Simulation summary

We ran r²SCAN on AuSrBaAs (F-43m) and found that its calculated lowest direct bandgap is 1.137 eV.
We ran GGA-PBEsol on ordered Mg0.25Cd0.5Zn0.25S0.25Se0.75 (Pm) and found that its calculated lowest direct bandgap is 0.846 eV.
When ordered In0.25Ga0.5Al0.25As (Pmm2) is calculated with r²SCAN, the calculated lowest direct bandgap is 0.947 eV.
When antimony sulfobromide (C2/m) (at 8 GPa) is calculated with DD-r²SCANH, the calculated lowest direct bandgap is 2.167 eV. In the lab, SbSBr (Pnma) at ambient pressure shows an optical gap of 2.2 eV (approximate, light absorption).
We ran r²SCAN+D3(BJ) on Ti2HfS6 (R-3) and found that its calculated lowest direct bandgap is 0.968 eV.
We ran DD-RSH-CAM on Bi2SrBa2 (P-3m1) and found that its calculated lowest direct bandgap is 0.567 eV.
We ran HSE on Al3CuP2Se2 (P-4m2) (+2% biaxial strain in the (001) plane, other dimensions held) and found that its calculated lowest direct bandgap is 1.966 eV.
We ran DD-PBE0 on Ta2BaAs2O11 (R-3m) and found that its calculated lowest direct bandgap is 5.498 eV.
We ran HSE on Ba3Mg3SbAs2H3 (R3) and found that its calculated lowest direct bandgap is 2.836 eV.
We ran HSE06+D3(BJ) on BaSn2N2 (R-3m) and found that its calculated lowest direct bandgap is 0.632 eV.
When AlAs (P42/mnm) is calculated with HSE, the calculated lowest direct bandgap is 2.304 eV. Experimentally, AlAs (F-43m) has a smallest direct gap of 3.02 eV (300 K).
We ran r²SCANh on Al3GaN3P (Amm2) (-0.5% uniaxial strain along [010]) and found that its calculated lowest direct bandgap is 0.499 eV.
When InBN2 (I-42d) is calculated with HSE, the calculated lowest direct bandgap is 3.055 eV.
We ran HSE on ordered In1.5Al0.5O3 (P-6m2) (+1.6% uniaxial strain along [11-20], other dimensions held) and found that its calculated lowest direct bandgap is 3.126 eV, its energy relative to the unstrained structure is 2.412 meV atom⁻¹ and its uniaxial stress (+ tensile, − compressive) is 4.263 GPa.
When Sc2InN3 (P-3m1) (at 8 GPa) is calculated with GW (G0W0@PBE), the calculated lowest direct bandgap is 3.250 eV.
We ran PBEsol+D3(BJ) on Al2GaN3 (Imm2) (at 6 GPa) and found that its calculated lowest direct bandgap is 3.334 eV. As measured, Al2GaN3 (alloy, P63mc) has a band gap of 4.87 eV (film, optical transmittance and reflectance).
We ran DD-r²SCANH on SrCd4O5 (I4/m) and found that its calculated lowest direct bandgap is 2.819 eV.
We ran GGA-PBEsol on Ra2AuInO4 (P4/mmm) (+1.5% biaxial strain in the (110) plane, other dimensions held) and found that its calculated lowest direct bandgap is 1.128 eV.
When ZnLiNaSiSe4 (Pc) is calculated with LDA, the calculated lowest direct bandgap is 2.319 eV.
We ran HSE on ordered AgZnAl0.5Ga0.5Te3 (P1) (at 1.5 GPa) and found that its calculated lowest direct bandgap is 1.244 eV.
When K2MgZnSTe2 (Cm) is calculated with HSE, the calculated lowest direct bandgap is 3.037 eV.
We ran HSE on MgB2SiN4 (I-42m) and found that its calculated lowest direct bandgap is 4.302 eV.
When Ga2InBSb3P (Cm) (-1% biaxial strain in the (010) plane) is calculated with CAM-B3LYP, the calculated lowest direct bandgap is 2.180 eV, the energy relative to the unstrained structure is 2.657 meV atom⁻¹ and the mean in-plane stress (negative in compression) is -1.729 GPa.
When GaSc2N3 (Immm) is calculated with HSE, the calculated lowest direct bandgap is 2.830 eV.